Computed values

At the HSE06 level, TiCuB (Cmcm) shows a theoretical E_g of 0.00 eV. According to HSE06, a (001) film of LuVO4 (about 8 Å thick (on the ordered crystal's own axes)) has a theoretical E_g of 3.97 eV. At the LDA level, the (110) surface plane of ordered Hf0.5Zr0.5Ga (I41md, No. 109) (4.1 Å film) shows a theoretical E_g of 0.00 eV. At the r2SCAN level, the (110) surface plane of AuCu2Zn (Pmm2, No. 25) (8.7 Å film) shows a theoretical E_g of 0.00 eV. At the DSH level, YBiV2O8 (I-4m2, No. 119) shows a theoretical E_g of 5.18 eV. Experimentally, Bi0.5Y0.5VO4 (alloy, I41/amd) has a band gap of 2.7 eV (diffuse reflectance onset). According to HSE12s, the (11-20) surface plane of Hf2PtNiSi2 (R3m, No. 160) (8.3 Å film) has a theoretical E_g of 0.34 eV. At the HSE06+D3(BJ) level, Hf3TaS2Se6 (P2/m, No. 10) shows a theoretical E_g of 0.00 eV. At the HSE06 level, InCrO2 (R-3m, No. 166) (remark: doubtful) shows a theoretical E_g of 0.76 eV.